Simulation summary

Compound & Symmetry & System & observed & Functional & Remark & Result \\
\hline
Cu$_4$Pt(110) surface & I4/mmm & 7.7 Å film & - & DFT-r2SCAN & - & electron work function 4.93 eV \\
Li$_2$KF$_3$ & I4/mmm & - & - & r²SCAN+D3(BJ) & - & direction-averaged hole mass m$_h$ (harmonic mean) 2.095 m_0 \\
macedonite (TiPbO$_3$) & - & - & a = 3.902, c = 4.143 Å (tetragonal perovskite) & DFT-r2SCAN & doubtful & c-axis lattice parameter 4.487 angstrom \\
Rh4Cu5 & I4/mmm & Ni substituting for Cu (next to 4 Cu and 8 Rh), 1 in 15 & - & DFT-r2SCAN & - & lattice constant a 7.859 angstrom; c-axis lattice parameter 3.666 angstrom; mean distance between the dopant and its 12 nearest neighbours 2.610 angstrom; per-atom volume change ΔV/V$_0$ -0.347 % \\
TiErGe & P4/nmm & - & saturation moment per atom 2.767 μB (polycrystal, in a saturating field, 2 K, magnetisation isotherm up to 7 T) & DFT-HSE06 & - & magnetization M 1.16 μ_B/atom \\
AgPt$_2$Te$_3$ & P-3m1 & - & - & MS-PBEl & - & DOS near E$_F$ (about ±0.4 eV) 0.349 states/eV per atom \\
Zn$_4$Pt$_5$Fe(110) surface & P4/mmm & 6.0 Å film & - & r²SCAN+rVV10 & - & magnetization M 0.38 μ_B/atom \\
SnAgCl$_3$(10-10) surface & R-3 & 4.1 Å film & - & DFT-r2SCAN & - & electron affinity χ 2.74 eV \\